Simulation summary

r2SCAN meta-GGA predicts that SnGe7Se8 [Cm] has a hole mass (harmonic mean over directions) of 0.370 m_e.

GGA-PBEsol predicts that Te [Pm-3m] (at 4.5 GPa) has a lattice constant a of 3.083 Å, a density of 7.227 g/cm³, a mean distance to the nearest neighbour of 3.083 Å, a shortest distance from Te to its first shell of neighbours of 3.083 Å, a longest distance from Te to its first shell of neighbours of 3.084 Å and a change in volume of -6.312 %. Experiment gives Te (hexagonal-rhombohedral, P3121) at ambient pressure a density of 6.24 g/cm³ (293 K).

r2SCAN meta-GGA gives rhombohedral InGaNAs [R3m] a density of states within about 0.2 eV of the Fermi level of 0.233 states/eV per atom.

GGA-PBEsol gives Li2RhGa [F-43m] a lattice constant a of 5.914 Å, a density of 5.988 g/cm³, a mean distance to the nearest neighbour of 2.561 Å, a shortest distance from Li to its first shell of neighbours of 2.561 Å and a longest distance from Li to its first shell of neighbours of 2.561 Å. When it is measured, a = 6.032 Å.

GGA-PBEsol predicts that Fe2PtNi [Pmmm] (+3% biaxial strain in the (010) plane) has a longest distance from Pt to its first shell of neighbours of 2.688 Å and a strain normal to the (010) plane of -3.337 %.

GGA-PBEsol gives tetragonal CoPdNi2 [I-4m2] (cell parameters taken from PtPdNi2) a density of states within about 0.2 eV of the Fermi level of 1.411 states/eV per atom, a mean Fermi velocity of 2.415 10⁵ m/s, a spin polarisation near the Fermi level of -77.22 %, a largest spin moment on one atom of 1.912 μB, a Drude plasma energy (mean over directions) of 5.730 eV and a Drude plasma energy (in the basal plane) of 5.852 eV.

r2SCAN meta-GGA gives 1T-HfS2 [P-3m1] (+0.5% biaxial strain in the (0001) plane) a computed band gap of 1.19 eV. In the lab, HfS2 (P-3m1) shows a band gap of 1.96 eV (n-type).

rev-vdW-DF2 predicts that tetragonal Pb2OS [P-4m2] has a volume of 22.7 Å³/atom.

optB88-vdW predicts that monoclinic WMoO6 [Pm] (+1.2% (001) biaxial strain) (remark: doubtful) has a mean electron effective mass of 0.92 m_e.

rev-vdW-DF2 gives a sheet of PtPdS4 (remark: doubtful) a hole mass (harmonic mean over directions) of 1.089 m_e.

GGA-PBEsol predicts that rhombohedral Ga4InN5 [R-3m] has a mean electron effective mass of 0.23 m_e.

GGA-PBE gives trigonal GaAlSbBi [P3m1] (-0.75% (0001) biaxial strain) a strain normal to the (0001) plane of 0.305 %.

GGA-PBEsol predicts that trigonal vanadium disulfide [P-3m1] (cell parameters taken from SnS2) has a net magnetic moment of 0.35 μB/atom.

GGA-PBE predicts that rhombohedral AgNiAsCl [R3m] has a volume of 18.7 Å³/atom.

GGA-PBE gives Mn2HgCd [Fm-3m] a lattice constant a of 6.586 Å, a density of 9.830 g/cm³, a mean distance to the nearest neighbour of 2.852 Å, a shortest distance from Mn to its first shell of neighbours of 2.852 Å and a longest distance from Mn to its first shell of neighbours of 2.852 Å.

SevenNet-l3i5 (machine-learned potential) gives trigonal Hg2Mg4Se5Te [P3m1] a bulk modulus of 41 GPa.

r2SCAN+SOC gives trigonal CdHgSTe [P3m1] (uniaxial strain ∥ [0001]: -0.5%) a volume of 30.2 Å³/atom.

SevenNet-l3i5 (machine-learned potential) gives monoclinic TaMo5 [P2/m] (uniaxial strain ∥ [010]: +3%) an energy relative to the unstrained cell of 6.135 meV/atom and a uniaxial stress, positive in tension of 4.042 GPa.

GGA-PBE gives tetragonal ScCuMn2S4 [P4/mmm] (pressure: 2 GPa) a volume of 15.7 Å³/atom.

DFT-LDA predicts that tetragonal copper aluminum disulfide [I-42d] (cell parameters taken from CuAlSe2) has a computed smallest direct gap of 0.974 eV. When unstrained CuAlS2 (chalcopyrite, I-42d) is measured, the band gap is 3.49 eV (300 K, direct, electroreflectance).

PBE+D3 predicts that rutile GeO2 [P42/mnm] (at 2.5 GPa) has a computed smallest direct gap of 1.188 eV. As measured, GeO2 (rutile, P42/mnm) at ambient pressure has a band gap of 4.68 eV (10 K, optical absorption).

PET-OMat-S (machine-learned potential) gives orthorhombic Ta2TiIrO8 [Imm2] (remark: without LO-TO splitting) a highest zone-center phonon frequency of 739 cm-1.

PBEsol+D3 predicts that hexagonal Ga2SeS [P-6m2] has a computed band gap of 0.96 eV.

MACE-MPA-0 (machine-learned potential) predicts that tetragonal calcium titanate [P4mm] has a formation energy of -3.26 eV/atom. As measured, CaTiO3 (Pnma) has a formation enthalpy of -1660.6 kJ/mol (298 K).